DFT results

Within SevenNet-0+D3(BJ) (machine-learned potential), InGaSSe (P-6m2) (-1% uniaxial strain along [0001]) (remark: without LO-TO splitting) is found to have a highest optical phonon frequency at Γ of 278 1/cm.
ordered Cd$_{0.5}$Zn$_{0.5}$S (P$\bar{3}$m1, trigonal) was studied in rev-vdW-DF2 (remark: without LO-TO splitting), where its highest optical phonon frequency at Γ equals 307 1/cm.
ordered W$_{0.5}$Mo$_{0.5}$Te$_2$ (Pmma, orthorhombic) was studied in optB88-vdW (remark: without LO-TO splitting), where its highest optical phonon frequency at Γ equals 270 1/cm.
Within PBEsol, pyrite-type magnesium ditelluride ((111) plane strained biaxially by -1.5%) (remark: without LO-TO splitting) is found to have a highest optical phonon frequency at Γ of 240 1/cm.
Within PBE, β-lithium aluminide (Fd$\bar{3}$m, cubic) (remark: without LO-TO splitting) is found to have a highest optical phonon frequency at Γ of 361 1/cm.
B1 lanthanum monophosphide was studied in PW91 (remark: without LO-TO splitting), where its highest optical phonon frequency at Γ equals 160 1/cm.
FePdNi2 (P4/mmm) was studied in PET-OMat-S (machine-learned potential) (remark: without LO-TO splitting), where its highest optical phonon frequency at Γ equals 253 1/cm.
Within PBE, 4H-carborundum ((0001) plane strained biaxially by -1.5%) (remark: without LO-TO splitting) is found to have a highest optical phonon frequency at Γ of 910 1/cm. As measured, unstrained SiC (3-layer polytype, F-43m) has a highest zone-centre phonon of 795 cm⁻¹ (Raman).
Within MACE-MPA-0 (machine-learned potential), ordered Ta$_{0.25}$Nb$_{0.75}$N (C2, monoclinic) (remark: without LO-TO splitting) is found to have a highest optical phonon frequency at Γ of 537 1/cm.
Within MACE-MPA-0 (machine-learned potential), YTaO4 (P-4m2) (remark: without LO-TO splitting) is found to have a highest optical phonon frequency at Γ of 655 1/cm. In experiments on YTaO4 (M fergusonite (monoclinic)), the highest zone-centre phonon is 825 cm⁻¹ (Raman-active modes only, Raman spectroscopy).
Within PBEsol, Ge2STe (Pm) (+3% shear strain between [001] and [010]) (remark: without LO-TO splitting) is found to have a highest optical phonon frequency at Γ of 244 1/cm.
A 2D sheet of boron monophosphide (BP) was studied in r2SCAN (remark: without LO-TO splitting), where its highest optical phonon frequency at Γ equals 978 1/cm.
zinc-blende ZnSe ((001) plane strained biaxially by +2%) was studied in PBEsol (remark: without LO-TO splitting), where its highest optical phonon frequency at Γ equals 204 1/cm. Measurements on unstrained ZnSe (zinc blende, F-43m) find a highest zone-centre phonon of 205 cm⁻¹ (powder, 300 K, Raman scattering).
Sb2SeTe2 (C2/m) was studied in PET-OMAD-S+D3(BJ) (machine-learned potential) (remark: without LO-TO splitting), where its highest optical phonon frequency at Γ equals 178 1/cm. When Sb2SeTe2 (rhombohedral tetradymite-type, R-3m) is measured, the highest zone-centre phonon is 168 cm⁻¹ (300 K, polarised micro-Raman).
SnPb$_2$Se$_2$Te (Immm, orthorhombic) was studied in MACE-MPA-0 (machine-learned potential) (remark: without LO-TO splitting), where its highest optical phonon frequency at Γ equals 121 1/cm.
Within PET-MAD-S 1.6 (machine-learned potential), W2MoO9 (Cmmm) (remark: without LO-TO splitting) is found to have a highest optical phonon frequency at Γ of 925 1/cm.